Calculations on a freestanding sheet of monoclinic Sn4Se3S5 (space group Cm, No. 8) (1 layer thick) with PBE+D3 yield a calculated smallest valence-to-conduction band gap at the same k-point of 1.020 eV. In experiments on bulk SnS1.25Se0.75 (alloy, P-3m1), the optical gap is 1.71 eV (300 K, piezoreflectance).